Mg2ZrO4 (space group Fd-3m) by DFT (PBE) → formation energy -2.99 eV/atom
AgCu2Al3 (space group P4/mmm) by DFT (PBE) (remark: doubtful: it includes the strain energy of another functional's geometry) → formation energy -0.09 eV/atom
Mn₂SSe (space group No. 166) by DFT (PBEsol) (remark: doubtful) → formation energy -0.41 eV/atom
MgCuO₂ (space group No. 166) by DFT (PBE) → formation energy -1.41 eV/atom
CSiO₄ (space group No. 216) by DFT (PBEsol) → formation energy -1.69 eV/atom
Pb₄Se₃S (space group No. 221) by DFT (PBE) → formation energy -0.55 eV/atom
LiBaMn₂F₁₁ (space group No. 140) by PBE+U → formation energy -2.93 eV/atom
tetragonal titanium(II) hydride by DFT (PBE) → formation energy -0.49 eV/atom [experimental value: formation enthalpy -144 kJ/mol, or -0.499 eV per atom (the most negative of five values that differ by 15%)]
CuPt-ordered Ga2AsSb (space group R3m) by PET-MAD-S 1.6 (machine-learned potential) → formation energy -0.31 eV/atom
Ba₃HgCrO₆ (space group No. 15) by PBE+U → formation energy -2.39 eV/atom
θ-tantalum(III) nitride (space group No. 187) by MACE-MPA-0 (machine-learned potential) → formation energy -1.10 eV/atom [experimental value: TaN (hexagonal): formation enthalpy -252.5 kJ/mol]
Zn₂HgS₂Se (space group No. 156) by DFT-LDA → formation energy -0.59 eV/atom